Computed values

Ti<sub>3</sub>C<sub>2</sub>Si (P6<sub>3</sub>/mmc), +1.5% biaxial strain in the (0001) plane
functional: PBE
lattice constant a: 3.119 Å
lattice constant c: 17.60 Å
density: 4.386 g/cm³
mean distance to the nearest neighbour: 2.224 Å
shortest distance from Ti to its first shell of neighbours: 2.106 Å
longest distance from Ti to its first shell of neighbours: 2.207 Å
lab value: unstrained Ti3C2Si (P63/mmc): a = 3.065, c = 17.635 Å (diffraction), density 4.52 g/cm³ (theoretical density from lattice parameters)

ordered CuS<sub>0.5</sub>Se<sub>0.5</sub> (P-6m2), at 12 GPa
functional: PBEsol
density of states within about 0.4 eV of the Fermi level: 0.298 states/eV per atom